DFT results

AuLaSb (P63/mmc) by HSE → calculated band gap 0.00 eV
PbTi3O8 (P-421m) by r2SCAN+rVV10 → formation enthalpy -2.76 eV per atom
CH3|Ge4|Cl with 10×10¹² electrons per cm² by our DFT code (LDA, charged gate) → Stark shift ΔE_g -60 meV, gate voltage 1.96 V
MnBaSbO6 (P312) by r2SCAN+U → atomic volume 14.8 A^3/atom
10 µm zinc-blende SiC layer doped at 2×10¹⁶ cm⁻³ by Quantum ESPRESSO (PBE) (remark: an upper limit) → log10 of the tunneling current density at breakdown -20 A/cm²
Ir2RhNi (P4/nmm), wavelength: 633, thickness: 10 by r²SCAN → minimum plasma energy over polarizations 4.35 eV, R(633 nm) 76 %, negative of the ratio of the real to the imaginary part of the permittivity at 633 nm 0.60, CIE L* 90, color coordinate a* -1, CIE b* 1
InAcSi (I41md) by r²SCAN → formation enthalpy -0.57 eV per atom
BaI2·H2O (Pnma) by r²SCAN → STH binding energy 0.44 eV, depth of the in-gap state of the self-trapped hole 1.63 eV
ScLuN2 (R-3m) by r²SCAN → atomic volume 12.3 A^3/atom
AuCoO2 (R-3m) by r²SCAN → formation enthalpy -0.93 eV per atom
KVO2(OH)2 (Fdd2) by DD-r2SCANH → calculated band gap 7.84 eV
sodium magnesium hydride (Fd-3m) by HSE → calculated minimum direct energy gap 2.48 eV
CsAsO2 (Pbcm) by r2SCAN+rVV10 → atomic volume 21.4 A^3/atom
ordered Cd0.5Zn0.5Se (P-4m2) by r2SCAN+rVV10 → net spin moment 0.00 μ_B/atom
rhodium (111) with an overlayer of copper (strain +2%, temperature 400 °C, pressure 10000 Pa) by our DFT code (PBE) (remark: counted from water less hydrogen) → ΔE_O 0.62 eV
BaSr6O12 (C2/m) by HSE → calculated minimum direct energy gap 4.83 eV
Ag3PO4 (P-43n) by r²SCAN → atomic volume 13.6 A^3/atom [expt.: volume 13.68 Å³/atom (diffraction)]
NV (q = −1) in diamond in the strain state (+1.5%, +1.5%, +1.5%) by r2SCAN hyperfine tensor → anisotropic HFCC b of ¹³C at C1 28.7 MHz
In3BrCl2 (Cm) by HSE → calculated minimum direct energy gap 2.51 eV
Cl|Si3|CN at −2% strain with 6×10¹² electrons per cm² by our DFT code (LDA, charged gate) → Stark shift ΔE_g 4 meV
K3BP2 (Immm) by G0W0 from r2SCAN → lowest direct QP gap from one-shot GW starting from r2SCAN 3.49 eV, G₀W₀/r²SCAN gap difference E_g(direct) − E_g(fundamental) 0.46 eV
Ti8CN4 (P-4m2) by r²SCAN → atomic volume 11.7 A^3/atom
Li2CsSb (P63/mmc) by r²SCAN → calculated band gap 0.97 eV
scheelite-type yttrium vanadate by r2SCAN+rVV10 → net spin moment 0.00 μ_B/atom
TiN: the TiN(001) surface with 1 Cl and 2 O added, and 1 N removed, structure b56a74 by our DFT code (PBEsol) → ΔE vs. initial structure -3.67 eV
La4NiN (Cmc21) by r²SCAN → net spin moment 0.13 μ_B/atom
ReVSi4(110) slab (P4/mmm) by RPBE → RPBE adsorption energy of C 1.74 eV, RPBE adsorption energy of O -0.85 eV, RPBE adsorption energy difference E_ads(C) − E_ads(O) 2.59 eV
NaAlSi3 (P3m1) by r2SCAN+rVV10 → atomic volume 20.6 A^3/atom
BAs, doped with 10^18.72 cm⁻³ Be, grown at 900 °C with anion share 0.33 by VASP (PBEsol with hybrid band edges) → log10 hole carrier concentration (cm-3) 18.72, acceptor level above the valence band maximum 0.0474 eV, dopant supersaturation -0.236 eV
chromium oxide bromide (Pmmn) by r2SCAN+U+rVV10 → calculated band gap 1.51 eV
Ba3NPo(100) slab (Pm-3m) by r2SCAN+rVV10 → surface energy γ 0.29 J/m^2
ThTlSbO6 (P312) by r2SCAN+rVV10 → maximum eigenvalue of the hole effective-mass tensor 3.17 m_0, energy separation to the next band at the valence band maximum 0.15 eV, minimum CB to CB+1 separation ΔE_min around the CBM 2.03 eV, minimum VB1–VB2 splitting over states near the VBM 0.02 eV